DFT results

Crystal; Symmetry; Case; Functional; Result; experiment
LaTiVO6; P-1, #2; -; r2SCAN; average volume per atom 14.1 Å^3/atom; -
YMnTe3; P4/nmm, #129; -; r2SCAN+rVV10; net magnetization 0.00 Bohr magnetons per atom; -
NaCaNi2N2; P42/nnm, #134; -; r2SCAN; bulk modulus B 99 GPa; -
TlNiInI6; P312, #149; -; r2SCAN+U+rVV10; "largest atom-resolved magnetic moment 1.54 μ_B; saturation magnetization 0.00 T; ferromagnetic stabilization energy relative to the lowest competing magnetic order -2 meV per magnetic atom"; -
TaMn; I41/amd, #141; -; r2SCAN; average volume per atom 15.3 Å^3/atom; -
CsCuF4; I4/mcm, #140; -; r2SCAN+U; "density ρ 3.85 g cm⁻³; formation energy with respect to competing phases 59 meV atom⁻¹"; -
LaThCo4B4; Cmmm, #65; (041) surface, no spin; r2SCAN; specific surface energy 2.08 J/m2; -
Bi2PdHfO6; Pmna, #53; -; r2SCAN+rVV10; E_form -1.87 eV per atom; -
CuCoO2; I213, #199; -; r2SCAN+U; "density ρ 3.93 g cm⁻³; formation energy with respect to competing phases 366 meV atom⁻¹"; -
LiBe4In4Al5Si6N20; Pc; -; r2SCAN; bulk modulus B 197 GPa; -
NiPd2O5; Cmcm, #63; -; r2SCAN+U; average volume per atom 11.0 Å^3/atom; -
CaBeO2; I-42d; (110) surface; r2SCAN; specific surface energy 0.64 J/m2; -
Rh7V3O20; Cmmm, #65; -; r2SCAN; "largest atom-resolved magnetic moment 0.22 μ_B; saturation magnetization 0.09 T; modulus of the electron spin polarization P(EF) 10 %"; -
RhVS4; P-1, #2; -; r2SCAN+rVV10; E_form -0.74 eV per atom; -
CsVN2; Fd-3m, #227; -; HSE06; "calculated direct gap Eg^dir 1.30 eV; calculated band gap in the presence of spin-orbit coupling 1.28 eV"; -
La3CuS5; P63/mcm, #193; -; rev-vdW-DF2; E_form -1.94 eV per atom; -
MgTe; Pm-3n, #223; -; HSE06; "calculated direct gap Eg^dir 3.03 eV; calculated band gap in the presence of spin-orbit coupling 2.91 eV"; "MgTe (F-43m): band gap 3.6 eV; MgTe (phase not stated): band gap 3.6 eV"
SiSe2; P21/c, #14; -; r2SCAN+rVV10; "density ρ 3.87 g cm⁻³; crystal binding energy relative to isolated atoms 3.91 eV per atom"; SiSe2 (phase not stated): density 3.665 g/cm³, cohesive energy 3.61 eV per atom (heats of formation)
Ir2O3; Pm, #6; -; r2SCAN; average volume per atom 11.1 Å^3/atom; -
TiMoFe4; F-43m, #216; (110) surface; r2SCAN; specific surface energy 2.61 J/m2; -
W2Ge; Cmcm, #63; -; r2SCAN; "density ρ 14.48 g cm⁻³; formation energy with respect to competing phases 253 meV atom⁻¹; crystal binding energy relative to isolated atoms 6.35 eV per atom; DOS at EF 0.42 per eV per atom"; -
BaB3C2N; C2, #5; -; derived from diffusion Monte Carlo on cohesion (with LDA's fixed nodes) and from the RPA on formation and cohesion (on r2SCAN's orbitals); RPA underestimation of the cohesive energy 0.38 eV per atom; -
SiB20P20; I41md; -; r2SCAN; E_form -0.46 eV per atom; -
GeMo2O7; Cmmm, #65; -; r2SCAN+rVV10; E_form -1.80 eV per atom; -